compound, symmetry, system, method, remark, result, measured
(112̄0) hexagonal Hf₄AuGeN₂ surface, P6̄m2, 8.0 Å film, r²SCAN, -, density of states within about 0.2 eV of the Fermi level 0.486 states/eV per atom, -
(1 0 1) tetragonal PdNi₂Al₃ surface, P4/mmm, 11.1 Å film, r²SCAN+rVV10, -, work function 4.51 eV, -
cubic Li₃TaO₄, I4̄3m, "point defect Zn_Li, 1 in 12", vdW-DF-C09, -, calculated widest gap near the Fermi level 3.220 eV; calculated gap between filled and empty levels 0.130 eV, "undoped Li3TaO4 (alloy, Fm-3m): band gap = 4.65 eV"
(1 0 0) tetragonal V₂RhGa surface, I4/mmm, 8.2 Å film, r²SCAN, -, surface energy 2.36 J/m², -
HfZrGa2, I41md, -, r²SCAN, -, density of states within about 0.2 eV of the Fermi level 0.463 states/eV per atom; shear modulus (Hill average) 85.45 GPa; Young's modulus (Hill average) 209.6 GPa; elastic constant C11 212.8 GPa; elastic constant C12 91.76 GPa; elastic constant C13 64.21 GPa, -
W4Ir5Zn, P4/mmm, -, GGA-PBEsol, -, energy of formation -0.30 eV per atom, -
triclinic Mg₅CrSi₆O₁₈, P1̄, middle pair, r²SCAN, doubtful, calculated widest gap near the Fermi level 1.305 eV, -
hexagonal KCdCO₃F, P6̄c2, "point defect Ba_K, 1 in 6", LDA, doubtful: it includes the strain energy of another functional's geometry, substitution energy -1.21 eV, -
hexagonal AmCl₃, P6₃/m, -, LDA+U, -, largest spin moment on one atom 5.764 μB, -
tetragonal Pt₂AuZn₃, P4/mmm, -, r²SCAN, -, calculated band gap 0.00 eV, -
monoclinic Ag₇In₃, C2/m, -, HSE, -, calculated band gap 0.00 eV, -
La2Ag3Cu2, C2/m, "neutral N interstitial, 28-atom cell, from the pure elements", r²SCAN, -, defect formation energy -1.34 eV, -
LaAl, Cmcm, -, GGA-PBEsol, -, bulk modulus 56 GPa, -
hexagonal V₂W, P6₃/mmc, -, r²SCAN, -, density of states within about 0.4 eV of the Fermi level 0.706 states/eV per atom, -
In2GaTe2Se, I4mm, -, LDA, -, density of states within about 0.4 eV of the Fermi level 0.439 states/eV per atom, -
hexagonal SrHOI, P6₃mc, -, HSE, -, volume 22.9 Å³ per atom, -